Computed values

B2 RhMn by AM05 → average volume per atom 13.2 Å^3/atom [experiment: volume 14.10 Å³/atom (diffraction)]
FeS (P4/nmm), +2% axial strain along [100] at fixed cross-section by DFT-r2SCAN → density of states within about 0.2 eV of the Fermi energy 0.444 states/eV per atom, ⟨vF⟩ 3.545 10⁵ m/s
Be2Ge2P3Sb (C2) by DFT-HSE06 → calculated E_gap 1.04 eV
SnHfO3 (R3m), -3% biaxial strain in the (0001) plane by DFT-PBEsol → average volume per atom 13.7 Å^3/atom
Ga3AlSbAs3 (P3m1) by SCAN+rVV10 → average volume per atom 24.1 Å^3/atom
Ti2AgAl3 (R-3m) by DFT-r2SCAN → formation energy from the elements -0.33 eV/atom
WRu3Al2 (P4/mmm), -1% (100) biaxial strain by PET-OMat-S (machine-learned potential) → average volume per atom 14.0 Å^3/atom
BaRhZn2 (R-3m) by MACE-MPA-0 (machine-learned potential) → Hill-averaged shear modulus GH 17.40 GPa, VRH-averaged elastic modulus E 46.55 GPa, elastic constant C11 110.8 GPa, elastic constant C12 44.63 GPa, elastic constant C13 18.36 GPa, elastic constant C33 68.07 GPa